With MS-B86bl, we obtain for Hg2AgInSe4 (I-42m) a formation energy from the elements of -0.27 eV/atom. With DFT (r2SCAN), we obtain for tetragonal Al<sub>2</sub>CuNi (P4/mmm) a formation energy from the elements of -0.46 eV/atom. Calculations on cubic Ca<sub>2</sub>Si with DFT (r2SCAN) yield a formation energy from the elements of -0.55 eV/atom. Experiment gives Ca2Si (Pnma) a formation enthalpy of -168 kJ/mol (powder, 298 K, Knudsen effusion mass spectrometry and microbalance). With N12, we obtain for trigonal Ga<sub>2</sub>AgPd<sub>2</sub>Sc (P-3m1) (remark: doubtful: it includes the strain energy of another functional's geometry) a formation energy from the elements of -0.64 eV/atom. With hybrid DFT (HSE06), we obtain for orthorhombic AlZn<sub>2</sub>Cu (Pmm2) a formation energy from the elements of -0.05 eV/atom. Calculations on trigonal TiSnS<sub>2</sub>Se<sub>2</sub> (P3m1) with optB88-vdW (remark: doubtful: it includes the strain energy of another functional's geometry) yield a formation energy from the elements of -0.85 eV/atom. Calculations on monoclinic Pt<sub>5</sub>Pd (C2/m) with BLYP yield a formation energy from the elements of -0.02 eV/atom. With DFT (LDA), we obtain for CdBi2Te2Se2 (C2) (remark: doubtful: it includes the strain energy of another functional's geometry) a formation energy from the elements of -0.17 eV/atom.